At the r2SCAN level, CePd2Si2 [I4/mmm, #139] shows a bulk modulus B of 127 GPa.

According to PBEsol, Y3Al4 [Immm] has a bulk modulus B of 67 GPa.

Experiment gives ScF3 (P6/mmm) a volume of 17.69 Å³/atom (305 K, diffraction). At the r²SCAN+rVV10 level, ScF3 [P6/mmm, #191] shows an atomic volume of 17.7 A^3/atom.

At the r2SCAN level, CuNi2O4 [P-1, #2] shows an atomic volume of 9.9 A^3/atom.

According to r2SCAN, 6-MnP4 has a magnetic moment of 0.00 μB per atom.

According to r²SCAN+rVV10, a (321)-oriented A15 Mo3Pt surface has a work function φ of 4.36 eV.

At the r²SCAN+rVV10 level, Cu2MnTe2 [F-43m, #216] shows a theoretical band gap of 0.77 eV.

According to an optimally tuned hybrid with spin-orbit coupling, Zn2Al2O5 [R3m, #160] has a theoretical band gap of 5.40 eV.